Relaxed structures from a DFT study of H on S's site in Sb2S3 (Pnma)

They can include metastable forms and reference structures, such as a clean host or a free molecule. Learned potentials proposed many of the starting structures, and made any amorphous part.

A periodic cell (HS35Sb24, charge -1), relaxed in DD-RSH-CAM:
60
Lattice="0 0 -11.2231 0 -11.4668 0 -11.522 0 0" pbc="T T T"
Sb -9.512 -6.895 -10.459
Sb -5.671 -6.916 -10.406
Sb -1.926 -6.908 -10.422
S -1.962 -1.46 -10.126
S -9.62 -1.428 -10.14
S -5.79 -1.446 -10.131
S -5.665 -9.195 -9.477
S -9.501 -9.079 -9.359
S -1.881 -9.142 -9.434
Sb -3.872 -2.568 -8.894
Sb -7.709 -2.513 -8.878
Sb -0.021 -2.495 -8.883
S -11.497 -6.22 -8.694
S -7.564 -6.238 -8.659
S -3.785 -6.289 -8.629
Sb -11.431 -8.258 -7.361
S -3.848 -0.576 -7.357
S -7.689 -0.536 -7.344
S -0.004 -0.522 -7.341
Sb -7.64 -8.239 -7.186
Sb -3.816 -8.342 -7.091
S -1.915 -3.458 -6.624
S -9.596 -3.409 -6.569
S -5.759 -3.435 -6.57
S -1.79 -7.344 -5.876
S -9.569 -7.196 -5.944
S -5.701 -7.156 -5.868
Sb -9.51 -1.167 -5.597
Sb -1.902 -1.227 -5.647
Sb -5.674 -1.131 -5.58
Sb -3.894 -4.558 -4.868
Sb -7.691 -4.523 -4.888
H -1.116 -10.358 -4.814
Sb -0.019 -4.564 -4.797
S -4.128 -10.09 -4.698
S -7.871 -10.006 -4.551
S -7.704 -2.294 -3.865
S -3.844 -2.302 -3.89
S -0.02 -2.311 -3.841
Sb -1.356 -9.099 -3.649
Sb -5.86 -8.94 -3.492
Sb -9.757 -8.782 -3.266
S -9.607 -5.174 -3.1
S -5.763 -5.154 -3.121
S -1.927 -5.193 -3.097
S -5.753 -10.871 -1.753
S -1.706 -10.915 -1.785
S -9.604 -10.813 -1.777
Sb -9.58 -3.186 -1.582
Sb -5.738 -3.19 -1.56
Sb -1.888 -3.201 -1.584
S -3.764 -7.952 -0.978
S -7.622 -7.944 -0.887
S -11.419 -7.96 -0.85
S -11.496 -4.255 -0.312
S -7.654 -4.275 -0.327
S -3.828 -4.274 -0.314
Sb -11.459 -10.281 -0.053
Sb -3.763 -10.205 -0.119
Sb -7.588 -10.221 -0.033
